Computed values

Mg2Hg (Pnma) was studied in DFT (PBEsol), where its lattice parameter a equals 6.116 Å, its lattice parameter b equals 4.615 Å, its lattice parameter c equals 8.802 Å, its volumetric mass density equals 6.662 g/cm3, its mean distance to the closest neighbouring atom equals 2.878 Å and its separation of the closest pair of atoms equals 2.860 Å. As measured, it has a = 6.219, b = 4.617, c = 8.799 Å (diffraction, on the paper's own axes). Within DFT (PBEsol), Al2PSb (R3m) is found to have a lattice parameter a of 4.105 Å and a lattice parameter c of 20.24 Å. Au substituting for Zn in ZnO (F-43m) (1 in 16) was studied in DFT (PBE), where its lattice parameter a equals 4.656 Å, its avg. dopant–NN distance (4 neighbors) equals 2.281 Å and its relative change in mean atomic volume equals 1.791 %. Within rev-vdW-DF2, substitutional silver on the chromium site (Ag(Cr)) in chromium silicon tritelluride (CrSiTe3) (R-3, no. 148) (1 out of 6) is found to have a lattice parameter a of 6.834 Å, a lattice parameter c of 20.38 Å, an avg. dopant–NN distance (6 neighbors) of 2.905 Å and a relative change in mean atomic volume of 0.450 %. Substitutional nitrogen on the carbon site (N(C)) (site 4 of 4) in C4NbSi3 (P3m1, no. 156) (6.25% N-doped) was studied in DFT (PBEsol), where its lattice parameter a equals 3.119 Å, its lattice parameter c equals 10.63 Å, its avg. dopant–NN distance (4 neighbors) equals 1.946 Å and its relative change in mean atomic volume equals -0.498 %. Within DFT (PBEsol), Sn2Si3Ge5 (Cm) is found to have a lattice parameter a of 7.057 Å, a lattice parameter b of 20.31 Å and a lattice parameter c of 4.065 Å. Sb substituting for Ti in dolomite-type BaB2TiO6 (R-3) (1 in 4) was studied in r2SCAN meta-GGA, where its lattice parameter a equals 5.056 Å, its lattice parameter c equals 16.81 Å, its avg. dopant–NN distance (6 neighbors) equals 2.089 Å and its relative change in mean atomic volume equals 2.926 %. Ba3Hf2O9Zr (P4/mmm, no. 123) was studied in DFT-LDA, where its lattice parameter a equals 4.128 Å and its lattice parameter c equals 12.39 Å. Within DFT (PBEsol), CoNiSi2 (Pmmm) (under -3.6% of biaxial strain in the (100) plane) is found to have a lattice parameter a of 2.673 Å, a lattice parameter b of 2.969 Å and a lattice parameter c of 5.345 Å. Substitutional antimony on the molybdenum site (Sb(Mo)) (site 3 of 3) in Mo3S7TeW (P3m1, no. 156) (1 out of 9) was studied in PBE+D3(BJ), where its lattice parameter a equals 3.197 Å, its lattice parameter c equals 25.01 Å, its avg. dopant–NN distance (6 neighbors) equals 2.821 Å and its relative change in mean atomic volume equals 2.061 %. Ta substituting for Sc in B2 ScAg (Pm-3m) (1 in 16) was studied in r2SCAN meta-GGA, where its lattice parameter a equals 3.410 Å, its avg. dopant–NN distance (8 neighbors) equals 2.892 Å and its relative change in mean atomic volume equals -0.826 %. Substitutional tin on the arsenic site (Sn(As)) in AsIn4P3 (Amm2, no. 38) (1 out of 4) was studied in DFT (PBE), where its lattice parameter a equals 4.226 Å, its lattice parameter b equals 8.549 Å, its lattice parameter c equals 12.14 Å, its avg. dopant–NN distance (4 neighbors) equals 2.762 Å and its relative change in mean atomic volume equals 1.411 %. Within DFT (PBEsol), substitutional nickel on the cobalt site (Ni(Co)) in full-Heusler Co2SnTi (6.25% Ni-doped) is found to have a lattice parameter a of 6.003 Å, an avg. dopant–NN distance (8 neighbors) of 2.595 Å and a relative change in mean atomic volume of -0.019 %. Substitutional indium on the gallium site (In(Ga)) in BGaP2 (R3m, no. 160) (1 out of 7) was studied in DFT-LDA, where its lattice parameter a equals 3.507 Å, its lattice parameter c equals 17.63 Å, its avg. dopant–NN distance (4 neighbors) equals 2.396 Å and its relative change in mean atomic volume equals 2.014 %. Within DFT (PBE), Cd4S3Te (Pmm2, no. 25) is found to have a lattice parameter a of 4.317 Å, a lattice parameter b of 8.648 Å, a lattice parameter c of 6.076 Å, a volumetric mass density of 4.930 g/cm3, a mean distance to the closest neighbouring atom of 2.609 Å and a mean S–neighbor distance (4 nearest neighbors) of 2.589 Å. LiMg2Sn (Cm) was studied in DFT-LDA, where its lattice parameter a equals 10.88 Å, its lattice parameter b equals 3.329 Å, its lattice parameter c equals 5.138 Å, its volumetric mass density equals 3.509 g/cm3, its mean distance to the closest neighbouring atom equals 2.964 Å and its lattice parameter β (conventional cell) equals 117.6 °. Within DFT (PBEsol), Ge3Si (Cm, no. 8) is found to have a lattice parameter a of 14.75 Å, a lattice parameter b of 3.963 Å and a lattice parameter c of 9.454 Å. Substitutional gallium on the zinc site (Ga(Zn)) in wurtzite zinc telluride (5.56% Ga doping, +1% biaxial strain in the (0001) plane) was studied in DFT (PBE), where its lattice parameter a equals 4.403 Å, its lattice parameter c equals 7.132 Å, its avg. dopant–NN distance (4 neighbors) equals 2.774 Å and its relative change in mean atomic volume equals 0.316 %. Substitutional germanium on the phosphorus site (Ge(P)) (next to 4 In) in AsGaInP (C222, no. 21) ((110) biaxial strain ε∥ = -2.4% (ordered-cell indexing), 12.5% Ge) was studied in DFT (PBE), where its lattice parameter a equals 5.696 Å, its lattice parameter b equals 5.992 Å, its lattice parameter c equals 11.46 Å, its avg. dopant–NN distance (4 neighbors) equals 2.586 Å and its relative change in mean atomic volume equals 0.402 %. Substitutional chromium on the molybdenum site (Cr(Mo)) in MoPt2W (Pmm2, no. 25) (1 out of 8) was studied in r2SCAN meta-GGA, where its lattice parameter a equals 2.729 Å, its lattice parameter b equals 4.469 Å, its lattice parameter c equals 4.946 Å, its avg. dopant–NN distance (12 neighbors) equals 2.751 Å and its relative change in mean atomic volume equals -0.676 %. Within DFT (PBEsol), Ti substituting for Hf in Hf4Co7Ge6 (Im-3m) (25% Ti) is found to have a lattice parameter a of 7.715 Å, an avg. dopant–NN distance (12 neighbors) of 2.725 Å and a relative change in mean atomic volume of -1.715 %. scandium monogermanide (ScGe) (Cmcm, no. 63) was studied in DFT (PBEsol), where its lattice parameter a equals 3.970 Å, its lattice parameter b equals 10.01 Å, its lattice parameter c equals 3.742 Å, its volumetric mass density equals 5.253 g/cm3, its mean distance to the closest neighbouring atom equals 2.667 Å and its separation of the closest pair of atoms equals 2.597 Å. As measured, it has a = 4.007, b = 10.06, c = 3.762 Å (powder, diffraction, on the paper's own axes). P substituting for S (next to 2 Cd and 2 Hg) in Cd3HgS2Se2 (Pmm2) (1 in 8) was studied in r2SCAN meta-GGA, where its lattice parameter a equals 4.253 Å, its lattice parameter b equals 4.224 Å, its lattice parameter c equals 12.14 Å, its avg. dopant–NN distance (4 neighbors) equals 2.485 Å and its relative change in mean atomic volume equals -0.156 %. YGa4AlN6 (P3m1) was studied in DFT (PBE), where its lattice parameter a equals 3.284 Å and its lattice parameter c equals 16.15 Å.